DFT results

Crystal; Space group; Case; Functional; Remark; Result; experiment
Ta₂O₅(100) slab; Cmmm; 3.9 Å thick; HSE06@PBE; -; theoretical minimum vertical band gap 4.882 eV; bulk Ta2O5 (Amm2): band gap = 4.0 eV (powder, diffuse reflectance)
WMoO6; P21/m; N substituting for O (site 2 of 6), 8.33% N; rev-vdW-DF2; doubtful; "net μ_spin per cell 0.143 μB; highest spin magnetic moment among all atomic sites 0.073 μB"; -
MnAuZn₂; P4/mmm; -; DFT-LDA; -; "density of states within about 0.2 eV of the Fermi energy 0.455 states/eV per atom; average vF 5.353 10⁵ m/s; spin polarization ratio near the Fermi energy -38.36 %; highest spin magnetic moment among all atomic sites 2.679 μB"; -
InS; C2/m; -; r2SCAN+D4; -; electron effective mass 0.35 m_0; InS (orthorhombic, Pnnm): electron mass = 0.4 m_e
ordered Sn₀.₅Si₀.₂₅Ge₀.₂₅O₂; P1; -; GGA-PBEsol; doubtful; directionally averaged hole effective mass (harmonic mean) 5.176 m_0; -
CoNiGeSi; P2₁/m; -; SevenNet-0 (machine-learned potential); -; formation enthalpy -0.40 eV atom⁻¹; -
ordered NbAs₀.₅P₀.₅; Cm; neutral point defect As_P (site 1 of 3), 36-atom cell, μi = μi(pure element); PET-MAD-S 1.6 (machine-learned potential); -; E_f 0.65 eV; -
VBC; P6̄m2; neutral point defect Vac_C, 36-atom host supercell; DFT-LDA; -; density of states within about 0.4 eV of the Fermi energy 0.595 states/eV per atom; -